Pd3Nb2Se8 (Pbam), at 3 GPa
functional: PBEsol
longest distance from Pd to its first shell of neighbours: 2.496 Å
change in volume: -7.934 %

LuAl3O6 (R3), +1.6% uniaxial strain along [1-100], other dimensions held
functional: r²SCAN
electron effective mass: 0.39 m_e

lithium fluoride (LiF), at a pressure of 2.5 GPa
functional: r²SCAN
volume: 7.7 Å³/atom
expt.: LiF (Fm-3m) at ambient pressure: volume 8.17 Å³/atom (diffraction)

ScY (P-6m2, hexagonal), (0001)-plane biaxial strain: +2.4%
functional: SCAN
volume: 30.0 Å³/atom

As<sub>2</sub>Ga<sub>3</sub>Sb (P3m1, trigonal)
functional: PBE
lowest optical phonon at the zone centre (negative if imaginary): 42.73 cm⁻¹

B<sub>2</sub>CrZr<sub>2</sub> (P4/mbm, tetragonal), spin-polarized, FM
functional: SCAN
remark: doubtful: it includes the strain energy of another functional's geometry
formation energy: -0.55 eV/atom

AuCl<sub>2</sub>Li (R-3m, rhombohedral), same cell size and shape as LiAgCl<sub>2</sub>
functional: PBE
electron effective mass: 0.36 m_e

Pb2HfZrO6 (P4/mmm), at 16 GPa
functional: HSE06@PBE
calculated smallest direct gap: 3.498 eV

AlB<sub>5</sub>N<sub>3</sub>P<sub>3</sub> (Amm2, orthorhombic)
functional: PET-OMat-S+D3(BJ) (machine-learned potential)
formation energy: -0.13 eV/atom

Co<sub>2</sub>NiTa (Pmm2, orthorhombic)
functional: PBE
remark: doubtful
largest spin moment on one atom: 1.444 μB

β-copper gallium oxide, (100)-plane biaxial strain: -1.5%
functional: PET-OMat-S (machine-learned potential)
remark: without LO-TO splitting
highest zone-center phonon: 664 cm-1
expt.: unstrained CuGaO2 (rhombohedral delafossite, R-3m): highest zone-centre phonon 729 cm⁻¹ (Raman spectroscopy)

MgO<sub>2</sub>Zn (P3m1, trigonal), +2% (0001) biaxial strain, out-of-plane dimension fixed
functional: PBE0@PBE
calculated band gap: 4.00 eV
expt.: Mg0.5Zn0.5O (alloy): band gap 4.5 eV (film, metastable solid solution)

B<sub>3</sub>N<sub>2</sub>P (Imm2, orthorhombic)
functional: HSE06@PBE
calculated smallest direct gap: 1.661 eV

CdCrSi (C2, monoclinic)
functional: PBEsol
density: 6.480 g/cm³
mean distance to the nearest neighbour: 2.474 Å
lattice constant a: 4.733 Å
lattice constant b: 10.13 Å
lattice constant c: 6.299 Å
β of the conventional cell: 101.5 °

Ba<sub>2</sub>LaO<sub>6</sub>Ta (Fm-3m, cubic)
functional: PET-OMAD-S (machine-learned potential)
volume: 16.5 Å³/atom

Al<sub>2</sub>LaO<sub>6</sub>Y (P4/mmm, tetragonal)
functional: HSE06@PBE
calculated band gap: 4.86 eV

Ag<sub>9</sub>Au<sub>5</sub> (P3m1, trigonal)
functional: PET-OMAD-S (machine-learned potential)
bulk modulus: 131 GPa

C<sub>2</sub>SiZr (R3m, rhombohedral)
functional: PBE
volume: 13.4 Å³/atom

B<sub>2</sub>CoFe (P2<sub>1</sub>/m, monoclinic), [010] axis strained uniaxially by -0.75%
functional: PBE
volume: 7.8 Å³/atom

NbOTe (Cmmm)
functional: SevenNet-0 (machine-learned potential)
formation energy: -1.26 eV/atom

In3P2Sb (I-4m2), on the lattice of In3As2Sb
functional: PBEsol
lowest optical phonon at the zone centre (negative if imaginary): 47.60 cm⁻¹

LiIr (P-6m2), +6.75% shear strain between [0001] and [11-20]
functional: rev-vdW-DF2
density of states within about 0.2 eV of the Fermi level: 0.654 states/eV per atom
energy relative to the unstrained cell: 4.880 meV/atom
shear stress: 1.689 GPa

FeCoNi2 (Fm-3m)
functional: PBE
magnetic moment: 1.42 μB/atom

BaO<sub>2</sub>Sn (P4mm, tetragonal), (001)-plane biaxial strain: -2.25%
functional: PBE
remark: doubtful
lattice constant c: 4.514 Å

CuH<sub>2</sub>O<sub>2</sub>Rb (C2, monoclinic)
functional: MACE-MPA-0+D3(BJ) (machine-learned potential)
formation energy: -1.08 eV/atom

half-Heusler TiPtGe (F-43m), +0.5% biaxial strain in the (111) plane
functional: PBEsol
energy relative to the unstrained cell: 0.812 meV/atom
mean in-plane stress, positive in tension: 1.504 GPa

ScBi2AlO6 (P-6m2)
functional: LDA
bulk modulus: 162 GPa

Pt2Cu3 (I4/mmm)
functional: EAM (force field)
bulk modulus: 152 GPa

Br<sub>3</sub>I<sub>3</sub>Rb<sub>2</sub>S (R3m, rhombohedral)
functional: PBEsol
remark: doubtful
electron effective mass: 0.25 m_e

AlN<sub>4</sub>Sc<sub>2</sub>Y (C2, monoclinic), (100)-plane biaxial strain: -1.5%
functional: PBEsol
lattice constant a: 6.325 Å
lattice constant b: 12.45 Å
lattice constant c: 5.454 Å
density: 4.893 g/cm³
mean distance to the nearest neighbour: 2.138 Å
shortest distance from Sc to its first shell of neighbours: 2.117 Å

AlAsGeSe (P4/mmm, tetragonal)
functional: PET-OMat-S (machine-learned potential)
volume: 20.4 Å³/atom

HfNb2N3 (I4/mmm), +1% biaxial strain in the (110) plane
functional: r²SCAN
strain normal to the (110) plane: -0.384 %